DFT results

clinopyroxene NaFeGe2O6 by r²SCAN+U => largest atomic magnetic moment 3.98 μB, spontaneous magnetization 0.00 T, energy of the lowest non-ferromagnetic order relative to the ferromagnetic state -18 meV per magnetic atom [experimental value: ordered moment = 4.09 μB (for Fe, at 2.5 K, by neutron diffraction)]